Task: estimate the r²SCAN result for Lu5Sb3S (space group P63/mcm).
Answer: volume 23.6 Å^3/atom

Q: What does PET-MAD-S 1.6 (machine-learned potential) give for CdPb5S2Se4 (space group P1) (remark: without LO-TO splitting)?
A: The highest phonon wavenumber at q = 0 (without LO–TO splitting) is 194 cm-1.

Q: What does SevenNet-0 (machine-learned potential) give for MgIn2Se2Te2 (space group C2) (-3.6% biaxial strain in the (001) plane)?
A: The volume is 31.9 Å^3/atom.

Q: What does evGW0@r²SCAN give for Bi6S2Te7 (space group C2/m)?
A: The calculated minimum direct energy gap is 0.739 eV.

Task: estimate the HSE06 result for Pd8Pb2Bi (space group C2/m).
Answer: calculated E_g 0.00 eV

Q: What does PBEsol+SOC give for CsGdS2 (space group R-3m)?
A: The calculated E_g is 1.60 eV.

Q: What does GFN1-xTB (tight binding) give for Pb4SSe2Te (space group C2/m) (-1.5% biaxial strain in the (001) plane)?
A: The volume is 25.7 Å^3/atom.

Q: What does r²SCAN give for LuBiO4 (space group P21/c) (-0.5% uniaxial strain along [001])?
A: The volume is 13.0 Å^3/atom.

Q: What does PBEsol give for CmPt2 (space group Fd-3m) (+1% uniaxial strain along [111], other dimensions held)?
A: The DOS within ~0.2 eV of E_F is 0.505 states/eV per atom, the largest local spin magnetic moment μ_spin is 6.698 Bohr magnetons, the total energy per atom referenced to zero strain is 1.783 meV atom⁻¹ and the σ_uniaxial (tensile > 0) is 2.991 GPa.

Task: estimate the OFR2 result for HfBi (space group P63/mmc).
Answer: ΔE_f -0.10 eV atom⁻¹

Task: estimate the PBEsol result for ScAgCu2F8 (space group I-4) (+1.2% biaxial strain in the (001) plane).
Answer: net magnetic moment μ 0.17 μ_B/atom

Q: What does RPA@r²SCAN give for HCl (space group Fm-3m) (at 1.5 GPa)?
A: The enthalpy difference with respect to the Pnma structure is 1327 meV atom⁻¹.

Q: What does PET-OMat-S+D3(BJ) (machine-learned potential) give for C2H8FN4O4P (space group Cc) (-2.4% uniaxial strain along [001])?
A: The volume is 9.3 Å^3/atom.
Experimentally, unstrained C2H8FN4O4P (Cc) has a volume of 9.40 Å³/atom (120 K, diffraction).

Task: estimate the LDA result for MgMnCuPt (space group F-43m) (remark: not the ground state).
Answer: net magnetic moment μ 0.94 μ_B/atom

Task: estimate the PBEsol result for FeB2 (space group P6/mmm).
Answer: volume 7.1 Å^3/atom
Experiment gives FeB2 (P6/mmm) a volume of 8.12 Å³/atom (diffraction).

Task: estimate the PBEsol result for Ba2CdSe2F2 (space group P-4m2) (+1.2% shear strain between [100] and [001]).
Answer: onset of the high-absorption region (α ≥ 10/μm) 3.080 eV, reflectance at 589 nm 20.63 %, optical constant n at 589 nm 2.660, k (589 nm) 0.096, optical constant n at 193 nm 1.603 and k (193 nm) 1.645

Task: estimate the HSE06@PBE result for InGa7Se7S (space group P3m1) (+3% biaxial strain in the (0001) plane, other dimensions held).
Answer: calculated minimum direct energy gap 1.003 eV

Q: What does EAM (force field) give for Ti3MoAl2 (space group P-3m1)?
A: The modulus of rigidity (Hill average) is 30.71 GPa, the Young's modulus E in the Hill approximation is 83.86 GPa, the c11 is 165.7 GPa, the c12 is 79.59 GPa, the c13 is 64.54 GPa and the c33 is 184.6 GPa.

Q: What does r²SCAN give for Mg3WN4 (space group C2/m) (-0.5% biaxial strain in the (001) plane)?
A: The volume is 12.0 Å^3/atom.

Task: estimate the AM05 result for RbMg4Sb3 (space group P4/mmm) (+0.5% uniaxial strain along [001]).
Answer: volume 31.2 Å^3/atom

Task: estimate the r²SCAN+rVV10 result for Ti6CO2 (space group P-31m).
Answer: DOS within ~0.2 eV of E_F 0.742 states/eV per atom

Q: What does HSE06 give for corundum-type Mg4Ta2O9 (+1.5% biaxial strain in the (0001) plane)?
A: The strain perpendicular to the (0001) plane is -0.849 %.

Task: estimate the r²SCAN result for Be5STe4 (space group Imm2).
Answer: calculated E_g 2.00 eV

Task: estimate the PBEsol+D3(BJ) result for As (space group Pm-3m).
Answer: DOS within ~0.4 eV of E_F 0.301 states/eV per atom